Simulation summary

According to r²SCAN, InAlSiS4 (#23) has a signed distance to the hull of all other phases (positive above) of 14 meV per atom.
According to r2SCAN+rVV10, BaHf2SnO6 (R3m) has an E_form of -3.23 eV/atom.
At the HSE level, rubidium hydride (RbH) (#194) shows a computed energy band gap of 3.77 eV. When RbH (Fm-3m) is measured, the optical gap is 4.91 eV (at an unstated temperature, by optical transmission).
According to a learned potential, quasi-harmonic to first order, on a structure that the potential relaxed and DFT didn't, intermetallic Zr5Hg3Cd (#107) has an αL (directional avg., 300 K, ML potential) of 10.6 ×10⁻⁶ K⁻¹, an average linear CTE (300–1000 K, MLIP) of 10.8 ×10⁻⁶ K⁻¹, a Grüneisen parameter γ at 300 K (MLIP) of 1.76, a constant-volume temperature derivative of pressure at 300 K from a machine-learned force field of 3.35 MPa/K, an axial thermal expansivity along a at T = 300 K using a machine-learned force field of 14.5 ×10⁻⁶ K⁻¹ and a linear thermal expansion coefficient along the b axis at 300 K from a machine-learned potential of 14.5 ×10⁻⁶ K⁻¹.
According to r2SCAN, for the best-conducting or the mean polarisation, the strontium bismuth iodide Sr3Bi4I2 (#139) has a lowest plasmon energy (best-conducting or mean polarization) of 2.99 eV.
At the GGA-PBE level, intermetallic Li2PdPt (#187) shows a magnetization M of 0.00 μ_B/atom.
According to r2SCAN+rVV10, the potassium thallium telluride KTlTe3 (#9) (gap: own, wavelength: 2000, thickness: 500) has a computed absorption onset relative to the band gap of 0.29 eV, a computed Kane energy at the minimum direct band gap of 0.49 eV, a polarization-dependent absorption edge shift of 0.13 eV, an α(2000 nm) of 0.00 per μm and a photovoltaic efficiency limit for an absorber thickness of 500 nm of 24.6 %.
According to HSE06, of the electrons alone, at long wavelengths, Bi(CO3)F (#43) has a Δn of 0.211 and a RI of 1.496.